First-principles data

When TlNi2S2 (I4/mmm) is measured, the volume is 18.36 Å³/atom (diffraction). We ran DFT-r2SCAN on TlNi2S2 (I4/mmm) (no spin) and found that its atomic volume is 18.2 Å^3/atom. We ran DFT-HSE06 on Mg2RuO4 (P4122) and found that its atomic volume is 10.9 Å^3/atom. When Sr4PbO6 (R-3c) is calculated with r2SCANh, the atomic volume is 15.9 Å^3/atom. When Hf4CO (P21/c) is calculated with DFT-r2SCAN, the atomic volume is 15.7 Å^3/atom. In the lab, KLi2BO3 (Pnma) shows a volume of 11.82 Å³/atom (diffraction). We ran DFT-r2SCAN on KLi2BO3 (Pnma) and found that its atomic volume is 11.6 Å^3/atom. In the lab, ZnSO4·H2O (C2/c) shows a volume of 9.83 Å³/atom (diffraction). We ran r2SCAN+rVV10 on gunningite (ZnSO4·H2O) and found that its atomic volume is 9.6 Å^3/atom. When Sr2BeN2 (C2/m) is calculated with DFT-r2SCAN, the atomic volume is 17.8 Å^3/atom. We ran r2SCAN+rVV10 on Cu2Ga2TeS3 (C2) and found that its atomic volume is 20.3 Å^3/atom. When AgCuAl2Se4 (I-42m) is calculated with DFT-HSE06, the atomic volume is 23.3 Å^3/atom. When GeAs2Te4 (R-3m) is calculated with DFT-r2SCAN, the atomic volume is 28.9 Å^3/atom. Experimentally, Sr2CdAs2 (Cmc21) has a volume of 28.52 Å³/atom (150 K, diffraction). When Sr2CdAs2 (Cmc21) is calculated with r2SCAN+rVV10, the atomic volume is 28.5 Å^3/atom. Experimentally, NbO2 (I41/a) has a volume of 11.72 Å³/atom (diffraction). When rutile niobium dioxide is calculated with DFT-r2SCAN, the atomic volume is 11.8 Å^3/atom. Experiment gives BaAgP (P63/mmc) a volume of 25.76 Å³/atom (diffraction). We ran DFT-r2SCAN on BaAgP (P63/mmc) and found that its atomic volume is 26.2 Å^3/atom. We ran DFT-r2SCAN on KMo3Te3 (P63/m) and found that its atomic volume is 27.4 Å^3/atom. We ran DFT-r2SCAN on NaAlTiO4 (Pmc21) and found that its atomic volume is 9.7 Å^3/atom. When Cd3Te2S (P3m1) is calculated with r2SCAN+rVV10, the atomic volume is 31.2 Å^3/atom.